Computed values

We ran DSH on Ge substituting for P (site 4 of 4) in In2GaP3 in Pmm2 (1 in 12) (remark: doubtful) and found that its calculated largest energy gap near the Fermi level is 0.565 eV, its cell spin magnetic moment is 0.000 μB and its maximum local spin moment is 0.000 μB.

We ran HSE06 on neutral interstitial Xe (Xeᵢ) in CsSrBr₃ (cesium strontium bromide) in No. 148 (periodic cell with 30 atoms) and found that its calculated largest energy gap near the Fermi level is 5.460 eV and its calculated HOMO-LUMO gap is 5.460 eV.

We ran rSCAN on YF₃ (yttrium trifluoride) in No. 165 and found that its calculated largest energy gap near the Fermi level is 8.405 eV and its calculated HOMO-LUMO gap is 8.405 eV.

When a neutral Cu-site vacancy (V_Cu) in FeCuI₄ in No. 5 (periodic cell with 36 atoms) is calculated with HSE06, the calculated largest energy gap near the Fermi level is 1.568 eV, the cell spin magnetic moment is 1 μB and the maximum local spin moment is 3.771 μB.

We ran HSE06 on In at the Ge position (In_Ge) (site 4 of 9) in Ge₉Si in No. 8 (1 out of 45) and found that its calculated largest energy gap near the Fermi level is 0.708 eV and its calculated HOMO-LUMO gap is 0.000 eV.

We ran PBEsol+D3(BJ) on In₂Mg₃Ge₃N₈ in No. 81 and found that its calculated largest energy gap near the Fermi level is 1.460 eV and its calculated HOMO-LUMO gap is 1.460 eV.

When MgBaSi in No. 62 is calculated with HSE06, the calculated largest energy gap near the Fermi level is 0.387 eV and the calculated HOMO-LUMO gap is 0.387 eV.

We ran PBEsol on Nb at the Hf position (Nb_Hf) in TiHf₂GeO₈ in No. 10 (1 out of 4) and found that its calculated largest energy gap near the Fermi level is 1.918 eV and its calculated HOMO-LUMO gap is 0.000 eV.

When CoRuSrO₆ in No. 149 is calculated with HSE06, the calculated largest energy gap near the Fermi level is 0.932 eV, the calculated HOMO-LUMO gap is 0.932 eV and the maximum local spin moment is 0.801 μB.

In the lab, TaBiBa2O6 (R-3) shows a band gap of 3.2 eV (film, 40 nm, optical absorption). We ran r2SCAN+rVV10 on Ga at the Ta position (Ga_Ta) in rhombohedral double perovskite TaBiBa₂O₆ (1 out of 4) and found that its calculated largest energy gap near the Fermi level is 1.490 eV and its calculated HOMO-LUMO gap is 0.016 eV.

When Br at the Se position (Br_Se) in ZnHgSe₂ in No. 115 (1 out of 16) is calculated with HSE06, the calculated largest energy gap near the Fermi level is 0.805 eV and the calculated HOMO-LUMO gap is 0.000 eV.

When a neutral Pb-site vacancy (V_Pb) (site 3 of 6) in SnPb₆SSe₆ in No. 8 (periodic cell with 42 atoms) is calculated with HSE06, the calculated largest energy gap near the Fermi level is 0.685 eV and the calculated HOMO-LUMO gap is 0.000 eV.